Simulation summary

Within DFT (PBEsol), TiVO4 in Pmn21 is found to have a magnetization M of 0.17 μB per atom.
Within r2SCAN meta-GGA, Ba5Mn5O13 in P4/m (lattice fixed to that of Sr5Mn5O13) is found to have a magnetization M of 0.83 μB per atom.
ordered TiBr2.5Cl0.5 in Amm2 (lattice fixed to that of Zr2Br5Cl) was studied in HSE06+D3(BJ), where its magnetization M equals 0.25 μB per atom.
MnIr2Ge in Fm-3m (lattice fixed to that of ZnIr2Ge) was studied in HSE06 hybrid DFT, where its magnetization M equals 1.25 μB per atom.
Within r2SCAN meta-GGA, Sc2TiBiO6 in R3 is found to have a magnetization M of 0.10 μB per atom.
CaMnF6 in Fm-3m was studied in DD-r²SCANH, where its magnetization M equals 0.38 μB per atom.
Within r²SCAN+D4, C2CuN2Se2 in C2/m (under 1 GPa pressure) (remark: doubtful) is found to have a magnetization M of 0.07 μB per atom.
Within DFT-LDA, MnNi5Al in P4/mmm (remark: not the ground state) is found to have a magnetization M of 0.00 μB per atom.
Within TASK, Mn4PdFe in Amm2 is found to have a magnetization M of 2.89 μB per atom.
NiPt in P2/m (+3% strain along [001], no Poisson relaxation) was studied in DFT (PBEsol), where its magnetization M equals 0.51 μB per atom. As measured, unstrained Ni0.5Pt0.5 (alloy, Fm-3m) has a saturation moment per atom of 0.22 μB (average moment per atom).
Within r2SCAN meta-GGA, K2Sb2Fe2O7 in P-3m1 is found to have a magnetization M of 0.00 μB per atom.
Within DFT (PBEsol), HfFe2Al in P4/mmm (67% unlike-species pairs, P4/mmm ordering) is found to have a magnetization M of 0.16 μB per atom.
Within DFT (PBEsol), CoNi5 in P-62m (-2% biaxial strain in the (0001) plane) is found to have a magnetization M of 0.80 μB per atom.
Mn2Fe3Pt2Ni3 in P4/mmm was studied in N12 (remark: not the ground state), where its magnetization M equals 1.72 μB per atom.
Within optB88-vdW, Cs2CrBr6 in Fm-3m (+1% strain applied along the [110] axis) is found to have a magnetization M of 0.26 μB per atom.
Mg7MnO8 in P4/mmm was studied in LDA+U, where its magnetization M equals 0.31 μB per atom.
Within DFT (PBEsol), Ba2Cr4As4N in Pmmm (magnetic moments reversed on every other (100) plane) is found to have a magnetization M of 0.06 μB per atom.
Within DFT (PBEsol), MnHg3Se4 in P-43m is found to have a magnetization M of 0.62 μB per atom.
spinel cobalt ferrite (under 1.5 GPa pressure) was studied in DFT (PBEsol) (remark: doubtful: two programs disagree under PBEsol), where its magnetization M equals 0.71 μB per atom. In experiments on CoFe2O4 (spinel, Fd-3m) at ambient pressure, the saturation moment per atom is 0.529 μB.
Ag2CoSnS4 in I-4 (+0.5% (001) biaxial strain) was studied in AK13, where its magnetization M equals 0.00 μB per atom.
Within AM05, CsCl-type iron monoaluminide is found to have a magnetization M of 0.33 μB per atom.
Within HSE06 hybrid DFT, CuWO3F2 in P21/m (under 8 GPa pressure) is found to have a magnetization M of 0.14 μB per atom.
Within r2SCAN meta-GGA, TiNb3Co8Al4 in Pm-3m is found to have a magnetization M of 0.44 μB per atom.
Within TASK, Mn3CoNi4 in P4/mmm (+1.5% (001) biaxial strain) is found to have a magnetization M of 1.94 μB per atom.